cubic Ba2YNbO6 [Fm-3m], -1.5% biaxial strain parallel to (110)
functional: DFT-PBE
density: 6.082 g/cm³
mean distance to the nearest neighbour: 2.209 Å
shortest distance from Ba to its first shell of neighbours: 2.960 Å
longest distance from Ba to its first shell of neighbours: 3.043 Å
strain normal to the (110) plane: 1.125 %
experiment: unstrained Ba2YNbO6 (Fm-3m): density = 6.11 g/cm³

rhombohedral Hf5Al2C3 [R-3m], -3.6% biaxial strain parallel to (0001)
functional: DFT-PBE
energy relative to the unstrained cell: 49.51 meV/atom
mean in-plane stress, positive in tension: -14.51 GPa

ScInN2 [R-3m]
functional: DFT-PBE
lattice constant a: 3.286 Å
lattice constant c: 15.77 Å
density: 6.346 g/cm³
mean distance to the nearest neighbour: 2.288 Å
shortest distance from Sc to its first shell of neighbours: 2.268 Å
longest distance from Sc to its first shell of neighbours: 2.268 Å

sulvanite-type Cu3TaS4 [P-43m]
functional: DFT-PBEsol
hole mass (harmonic mean over directions): 0.756 m_e

tetragonal Pb2TiMnO6 [P4/mmm]
functional: DFT (LDA)
magnetic moment: 0.30 μB per atom

monoclinic GeSi5 [C2/m]
functional: DFT-PBEsol
lattice constant a: 20.11 Å
lattice constant b: 3.878 Å
lattice constant c: 6.704 Å
density: 2.869 g/cm³
mean distance to the nearest neighbour: 2.358 Å
β of the conventional cell: 109.4 °

In2ZnF4 [I4/mmm]
functional: DFT-r2SCAN
density: 5.248 g/cm³
mean distance to the nearest neighbour: 2.254 Å
lattice constant a: 4.061 Å
lattice constant c: 14.24 Å
mean distance from the Zn site to its 6 nearest neighbours: 2.017 Å

K2PtH4 [I4/mmm]
functional: MACE-MPA-0 (machine-learned potential)
shear modulus (Hill average): 9.16 GPa
Young's modulus (Hill average): 23.92 GPa
elastic constant C11: 30.48 GPa
elastic constant C12: 16.81 GPa
elastic constant C13: 13.26 GPa
elastic constant C33: 36.88 GPa

tetragonal ordered Ca0.5Sr0.5SnO3 [P4/mmm], with the lattice vectors of CaSrTi2O6
functional: DFT-PBE
mean distance to the nearest neighbour: 2.114 Å
mean distance from the Sn site to its 6 nearest neighbours: 1.957 Å

WSSe [P-6m2], -2.4% biaxial strain in the (0001) plane, other dimensions held
functional: PBE+D3(BJ)
mean distance to the nearest neighbour: 2.447 Å
shortest distance from W to its first shell of neighbours: 2.396 Å
longest distance from W to its first shell of neighbours: 2.516 Å

monoclinic HfSnO4 [P2_1/c], uniaxial strain ∥ [001]: +3%
functional: DFT-PBEsol
remark: without LO-TO splitting
highest zone-center phonon: 755 cm⁻¹

Ta2SnS6, 2D slab
functional: DFT-PBEsol
calculated band gap: 0.00 eV

AlGa3P4 [P-43m]
functional: GW (G₀W₀@PBEsol)
calculated band gap: 2.04 eV

cubic AlB3Sb4 [P-43m], +2.25% [001]/[110] shear strain
functional: DFT-PBEsol
remark: doubtful: it includes the strain energy of another functional's geometry
energy relative to the unstrained cell: 1.891 meV/atom

tetragonal CaF2 [P4_2/mnm], +3.6% biaxial strain parallel to (001)
functional: PET-MAD-S 1.6+D3(BJ) (machine-learned potential)
energy relative to the unstrained cell: 12.97 meV/atom
mean in-plane stress, positive in tension: 3.540 GPa

TaRhS4, sheet
functional: DFT-PBE
ionization energy: 5.96 eV

orthorhombic ordered W0.75Mo0.25S2 [Imm2], +2.25% biaxial strain parallel to (010)
functional: DFT (LDA)
electron effective mass: 0.53 electron masses

Sc2V2PtCu [P4/mmm]
functional: DFT-PBEsol
lattice constant a: 3.058 Å
lattice constant c: 10.25 Å
density: 7.800 g/cm³
mean distance to the nearest neighbour: 2.715 Å

trigonal HfSnS4 [P-3m1]
functional: PBE+D3(BJ)
remark: without LO-TO splitting
highest zone-center phonon: 356 cm⁻¹

orthorhombic BaSrMn2O5 [Pmc2_1], FM state
functional: DFT-PBE
formation energy: -2.22 eV per atom

hexagonal BN, under 1 GPa
functional: GW (G₀W₀@PBE)
calculated band gap: 4.75 eV
experiment: BN (hexagonal, P63/mmc) at ambient pressure: band gap = 6.0 eV (direct)

tetragonal LuTaO4 [P-4m2]
functional: DFT-PBE
hole mass (harmonic mean over directions): 1.468 m_e

tetragonal TiV4Si3 [I4/mcm]
functional: DFT-r2SCAN
density of states within about 0.4 eV of the Fermi level: 0.761 states/eV per atom

tetragonal Sr2TiSnO6 [P4mm], +1.5% biaxial strain parallel to (001)
functional: DFT-PBE
electron effective mass: 3.14 electron masses

beta-tin Si [I41/amd], +4.5% uniaxial strain along [110]
functional: DFT-PBE
lowest optical phonon at the zone centre (negative if imaginary): 125.0 cm⁻¹

InAlN2 [R-3m]
functional: DFT-PBEsol
density: 6.778 g/cm³
mean distance to the nearest neighbour: 2.139 Å
lattice constant a: 3.074 Å
lattice constant c: 15.25 Å
mean distance from the In site to its 6 nearest neighbours: 2.283 Å

trigonal Cu2ScGaO4 [P-3m1]
functional: PBE+U
bulk modulus: 135 GPa

wurtzite InP [P6_3mc]
functional: DFT-r2SCAN
volume: 25.7 Å³ per atom
experiment: InP (F-43m): volume = 25.41 Å³/atom (diffraction)

hexagonal TaSe2 [P6_3/mmc]
functional: PBE+D3(BJ)
density of states within about 0.2 eV of the Fermi level: 0.812 states/eV per atom

Ba3ZrHf2O9 [P-3m1]
functional: DFT-PBEsol
electron effective mass: 0.48 electron masses

spinel CdAl2O4 [Fd-3m], +1.6% [001] uniaxial strain, lateral dimensions fixed
functional: DFT-PBEsol
electron effective mass: 0.29 electron masses

half-Heusler YPdBi [F-43m]
functional: DFT-PBE
longitudinal speed of sound in a polycrystal: 3.802 km/s
transverse speed of sound in a polycrystal: 2.046 km/s
elastic Debye temperature: 231.3 K